First-principles data

r2SCAN+rVV10 run on osmium selenide OsSe6 (P2_1, No. 4) finished: density = 6.40 g/cm³, energy above competing phases = 62 meV/atom, cohesive energy = 3.61 eV/atom, states at Fermi level = 0.21 per eV per atom
r2SCAN+rVV10 run on bismuth scandium oxide BiSc3O6 (P2_1/m, No. 11) finished: density = 5.77 g/cm³, energy above competing phases = 82 meV/atom, cohesive energy = 6.42 eV/atom
r²SCAN run on intermetallic Y2CoNi (I4_1md, No. 109) finished: largest atomic moment = 1.51 μB, magnetisation = 0.00 T, size of the spin polarisation at Fermi level = 0.00 %, lead of parallel spins over the best other order = -20 meV per magnetic atom
HSEsol run on Cs3Sb2Br9 (P-3m1, No. 164) finished: volume = 37 Å³ per atom [experiment: volume = 37.80 Å³/atom (diffraction)]
r²SCAN run on intermetallic TiCo3 (I4/mmm, No. 139) finished: energy of formation = -0.1 eV per atom
r2SCAN+U+rVV10 run on VSiF7 (P2_1/m, No. 11) finished: density = 3.25 g/cm³, energy above competing phases = 58 meV/atom
PBEsol run on (110) wolframite-type InVO4 surface finished: surface energy = 0.9 J/m²
r²SCAN run on K3LiSiO4 (P2_1/c, No. 14) finished: volume = 15 Å³ per atom [experiment: volume = 15.41 Å³/atom (diffraction)]
r2SCAN+U run on RhVOF4 (P1, No. 1) finished: energy of formation = -2.4 eV per atom
r2SCAN+rVV10 run on manganese rhodium antimonide MnRh3Sb4 (P2/m, No. 10) finished: density = 8.91 g/cm³, cohesive energy = 4.46 eV/atom, states at Fermi level = 0.246 per eV per atom
G0W0 from HSE06 run on magnesium vanadium oxide Mg5VO6 (C2/m, No. 12), start: HSE06 finished: band gap by G0W0 from HSE06 = 4.42 eV, least direct gap within one spin by G0W0 from HSE06 = 4.55 eV, splitting of the conduction edge between the spins by G0W0 from HSE06 = 0.00 eV, splitting of the valence edge between the spins by G0W0 from HSE06 = 0.00 eV
r2SCAN+rVV10 run on palladium sulfide Pd2S (Fmm2, No. 42) finished: volume = 17 Å³ per atom
r²SCAN run on Hf2GeO2 (P-1, No. 2) finished: volume = 14 Å³ per atom
r2SCAN+U run on copper manganese fluoride CuMn3F8 (C2/m, No. 12) finished: energy of formation = -2.6 eV per atom
r2SCAN+U run on manganese fluoride Mn2F5 (C2/m, No. 12) finished: energy above competing phases = 9 meV/atom
r²SCAN run on intermetallic MnCu2 (C2/m, No. 12) finished: shear modulus = 51 GPa, Young's modulus = 135 GPa